Crystal; Symmetry; Case; measured; Theory; V/N [A^3/atom]
LuVO₄; P2/c; -; LuVO4 (I41/amd): volume 12.80 Å³/atom (298 K, diffraction); GGA-PBEsol; 11
RuBiSe; P2₁/c; -; -; PET-OMAD-S (machine-learned potential); 21
Pb₂CGe; P4̄m2; -; -; PET-OMat-S (machine-learned potential); 26
HfSn₂Se₆; R3̄; +2.4% uniaxial strain along [11-20]; -; r2SCAN+D3(BJ); 27
GaAlP2; R3m; -; -; MS2; 21
Ag₂WSe₄; I4̄2m; -; -; rev-vdW-DF2; 27
ordered GaP₀.₂₅As₀.₇₅; R3m; -; -; GGA-PBEsol; 22
CdPbBr₆; R3̄; -; -; optB88-vdW; 31
orthorhombic KNbO₃; -; -; volume 12.94 Å³/atom (diffraction); OFR2; 13
PdCu₃; I4/mmm; -; PdCu3 (P4/mmm): volume 12.50 Å³/atom (diffraction); N12; 12
ordered La₃N₂Se₀.₅S₀.₅; C2/m; -; -; r²SCAN; 21
ordered Si₀.₅Sn₀.₅; P6̄m2; at 0.5 GPa; -; GFN1-xTB (tight binding); 27